{"compound": "Pd3Sn2S2", "space_group": "R-3m", "method": "SG4", "calculated band gap E_g [eV]": 0.00}
{"compound": "ZnCdAl2As2O2", "space_group": "P21", "method": "BLYP", "calculated band gap E_g [eV]": 0.49}
{"compound": "CaAgCuSi2", "space_group": "I-4m2", "system": "at 3 GPa", "method": "HSE06", "calculated band gap E_g [eV]": 0.00}
{"compound": "SnSi3CGe3", "space_group": "P3m1", "method": "GGA-PBEsol", "calculated band gap E_g [eV]": 0.00}
{"compound": "BePbCd2S4", "space_group": "I-42m", "method": "DD-PBE0", "calculated band gap E_g [eV]": 1.90}
{"compound": "Ti4MoWC4", "space_group": "Pm", "method": "HSE06", "calculated band gap E_g [eV]": 0.00}
{"compound": "PbGe4SeTe4", "space_group": "I4/mmm", "method": "GGA-PBEsol", "calculated band gap E_g [eV]": 0.28}
{"compound": "Cs2GeF2Cl4", "space_group": "I4/mmm", "system": "at 3 GPa", "method": "HISS", "calculated band gap E_g [eV]": 4.85}
{"compound": "Ba4CuAuO4Cl2", "space_group": "C2/m", "method": "LDA+U", "calculated band gap E_g [eV]": 2.53}
{"compound": "BiSb3S6", "space_group": "Pm", "method": "HSE06+D3(BJ)", "calculated band gap E_g [eV]": 0.98}
{"compound": "Mg3Sn2ZnO6", "space_group": "Pm", "method": "B3LYP", "calculated band gap E_g [eV]": 3.35}
{"compound": "CaYSb", "space_group": "P4/nmm", "method": "LAK", "calculated band gap E_g [eV]": 0.00}
{"compound": "BeCd4Se3Te2", "space_group": "Imm2", "system": "at a pressure of 1 GPa", "method": "GGA-PBEsol", "calculated band gap E_g [eV]": 0.56}
{"compound": "ScSn3C3N", "space_group": "Pm", "method": "HSE06", "calculated band gap E_g [eV]": 2.35}
{"compound": "Ga3Al2AsSb4", "space_group": "R3m", "system": "uniaxially strained by -1.6% along [0001]", "method": "HSE06", "calculated band gap E_g [eV]": 0.21}
{"compound": "CdZn3S4", "space_group": "P-4m2", "experiment": "Cd0.25Zn0.75S (alloy, P63mc): band gap 3.2 eV (film, optical absorption)", "method": "r2SCAN+D4", "calculated band gap E_g [eV]": 2.28}
{"compound": "SnBi2Se2Te2", "space_group": "R3m", "system": "(0001) biaxial strain, ε = +1.6%", "method": "optB86b-vdW", "calculated band gap E_g [eV]": 0.00}
{"compound": "CdVPd2", "space_group": "P4/mmm", "system": "constrained to the MgVPd2 lattice", "method": "r²SCAN", "calculated band gap E_g [eV]": 0.00}
{"compound": "InGa2AlP4", "space_group": "I-4", "method": "DSH", "calculated band gap E_g [eV]": 2.42}
{"compound": "LiSn2I5", "space_group": "C2", "system": "uniaxial [100] strain of +2%, laterally clamped", "method": "r²SCAN", "calculated band gap E_g [eV]": 1.48}
{"compound": "LaRh2Si2N", "space_group": "I4/mmm", "system": "ε_biax = +4.5% in the (100) plane, all other strains zero", "method": "HSE06", "calculated band gap E_g [eV]": 0.00}
{"compound": "Na2CaSnSTe3", "space_group": "Cm", "method": "rVV10", "calculated band gap E_g [eV]": 0.86}
{"compound": "MgSe2", "space_group": "Pnnm", "method": "WC", "calculated band gap E_g [eV]": 0.98}
{"compound": "Hf2VSe4Te2", "space_group": "P3m1", "method": "r2SCAN+rVV10", "calculated band gap E_g [eV]": 0.00}